Q: What does DFT (PBEsol) give for SiGe5N8 (space group Pm) (-0.75% biaxial strain in the (010) plane) (remark: doubtful)?
A: The hole effective mass mh* harmonically averaged over directions is 1.526 m0.

Q: What does MACE-MPA-0 (machine-learned potential) give for LaAl2GaO6 (space group R3)?
A: The Voigt–Reuss–Hill shear modulus is 79.95 GPa, the Young's modulus E in the Hill approximation is 209.0 GPa, the elastic stiffness constant C11 is 326.1 GPa, the elastic stiffness constant C12 is 141.6 GPa, the elastic stiffness constant C13 is 95.95 GPa and the elastic stiffness constant C33 is 312.9 GPa.

Q: What does DFT (LDA) give for face-centered cubic Ru?
A: The volume per atom is 13.3 Å3/atom.
When Ru (P63/mmc) is measured, the volume is 13.55 Å³/atom (diffraction).

Task: estimate the DFT (PBE) result for stannite Cu2MnSnS4 (space group I-42m).
Answer: E_form -0.41 eV/atom